Calculated properties

At the r²SCAN+D3(BJ) level, TiSnZr₂Te₈ in C2/m ((001)-plane biaxial strain: +3%) shows a volume of 32.4 Å³ per atom.
At the WC level, Cu2NiSn in P4/mmm (-3% uniaxial strain along [110]) shows a volume of 13.2 Å³ per atom. As measured, unstrained Cu2NiSn (Fm-3m) has a volume of 13.26 Å³/atom (diffraction).
According to DFT (PBEsol), SnCs₂IClBr₂ in Pm has a volume of 44.7 Å³ per atom.
At the HSE06 hybrid DFT level, VBaO₂H in P4/mmm shows a volume of 12.4 Å³ per atom.
According to optB88-vdW, YLuCl2Br4 in C2 has a volume of 32.0 Å³ per atom.
At the MACE-MPA-0 (machine-learned potential) level, BaGe₄O₉ in P321 ((112̄0)-plane biaxial strain: +1.6%) shows a volume of 14.1 Å³ per atom. When unstrained BaGe4O9 (P3) is measured, the volume is 13.17 Å³/atom (diffraction).
At the SevenNet-l3i5 (machine-learned potential) level, Hf₃Sc₅C₈ in R3̄m shows a volume of 12.7 Å³ per atom.
At the DFT (PBEsol) level, GeSi₂ in P3m1 shows a volume of 20.9 Å³ per atom.